First-principles data

Within PET-OMat-S+D3(BJ) (machine-learned potential), Ga4AlPAs4 (space group R3m) is found to have a V/N of 22 Å^3/atom. NbZrGe (space group P4/nmm, tetragonal) was studied in r2SCAN+SOC, where its V/N equals 19 Å^3/atom. ScZn3GaS6 (space group R3m) was studied in mBEEF, where its V/N equals 21 Å^3/atom. In2Pt2LaB (space group P4/mmm, tetragonal) was studied in PET-OMat-S (machine-learned potential), where its V/N equals 20 Å^3/atom. Within LAK, cubic perovskite MoBaO3 (space group Pm-3m, cubic) (uniaxial strain ∥ [111]: -3%) is found to have a V/N of 14 Å^3/atom. AlAg3 (space group P6_3/mmc, hexagonal) was studied in MS0, where its V/N equals 16 Å^3/atom. double perovskite TaInBa2O6 was studied in SevenNet-0 (machine-learned potential), where its V/N equals 15 Å^3/atom. ZrScN (space group P-6m2, hexagonal) (under biaxial strain of -1.5% in the (11-20) plane) was studied in hybrid DFT (HSE06), where its V/N equals 15 Å^3/atom. Hf2ZrO (space group Cmmm, orthorhombic) was studied in MACE-MPA-0 (machine-learned potential), where its V/N equals 17 Å^3/atom. SrIn2 (space group P4/nmm) was studied in DFT-PBEsol, where its V/N equals 30 Å^3/atom. Within r2SCAN+D3(BJ)-ATM, Ga6PAs5 (space group P3m1, trigonal) is found to have a V/N of 22 Å^3/atom. Within rev-vdW-DF2, 2H-WS2 (space group P63/mmc) is found to have a V/N of 18 Å^3/atom. When it is measured, the volume is 17.68 Å³/atom (diffraction). In3Al2P5 (space group R3m) was studied in DFT (r2SCAN), where its V/N equals 24 Å^3/atom. Within WC, InAg2NaCl6 (space group R3, rhombohedral) is found to have a V/N of 24 Å^3/atom. Ag4ZnCa (space group F-43m, cubic) was studied in MACE-MPA-0 (machine-learned potential), where its V/N equals 21 Å^3/atom. Within hybrid DFT (HSE06), PbRuTeO6 (space group P312) is found to have a V/N of 14 Å^3/atom. HgCd2MgTe4 (space group Amm2, orthorhombic) was studied in r2SCAN+D3(BJ), where its V/N equals 34 Å^3/atom. Within TM, In3Pd2 (space group P-3m1, trigonal) (under biaxial strain of -2.4% in the (0001) plane) is found to have a V/N of 19 Å^3/atom. Within hybrid DFT (HSE06), Ga3Sr2Ge (space group Pmm2, orthorhombic) is found to have a V/N of 26 Å^3/atom. Within PET-OMat-S (machine-learned potential), PtNb2Zr (space group P4_2/mmc, tetragonal) is found to have a V/N of 18 Å^3/atom. WCo (space group Pmma) was studied in LDA+SOC, where its V/N equals 12 Å^3/atom. Hg3MgSeTe3 (space group R3m, rhombohedral) was studied in DFT-PBEsol, where its V/N equals 32 Å^3/atom. Zn2Cd2MgS5 (space group Imm2, orthorhombic) was studied in DFT (r2SCAN), where its V/N equals 22 Å^3/atom. Within rVV10, InSe (space group C2/m, monoclinic) is found to have a V/N of 30 Å^3/atom. Within r2SCAN+D3(BJ)-ATM, chalcopyrite LiInSe2 (space group I-42d) is found to have a V/N of 26 Å^3/atom. Within DFT-PBEsol, ZnZrMg (space group P4/nmm, tetragonal) (under biaxial strain of +1.2% in the (001) plane) is found to have a V/N of 19 Å^3/atom. CdMgSSe (space group P3m1, trigonal) (at 3 GPa) was studied in WC, where its V/N equals 24 Å^3/atom. open-framework Si (Si24) (space group Cmcm) (-0.8% uniaxial strain along [010]) was studied in hybrid DFT (HSE06), where its V/N equals 22 Å^3/atom. Experiment gives unstrained Si (Fd-3m) a volume of 20.02 Å³/atom (300 K, diffraction). NbAlMg2O6 (space group R3, rhombohedral) was studied in SevenNet-0 (machine-learned potential), where its V/N equals 10 Å^3/atom. Within PET-MAD-S 1.6+D3(BJ) (machine-learned potential), HfZrSnS6 (space group Cm) (-1% biaxial strain in the (001) plane) is found to have a V/N of 22 Å^3/atom. Within PET-OMat-S (machine-learned potential), AlRu2Nb (space group Fm-3m, cubic) is found to have a V/N of 15 Å^3/atom. In the lab, it shows a volume of 14.43 Å³/atom (diffraction). Within DFT-PBEsol, scheelite-type HfSiO4 (space group I4_1/a, tetragonal) is found to have a V/N of 10 Å^3/atom. As measured, HfSiO4 (I41/amd) has a volume of 10.73 Å³/atom (diffraction).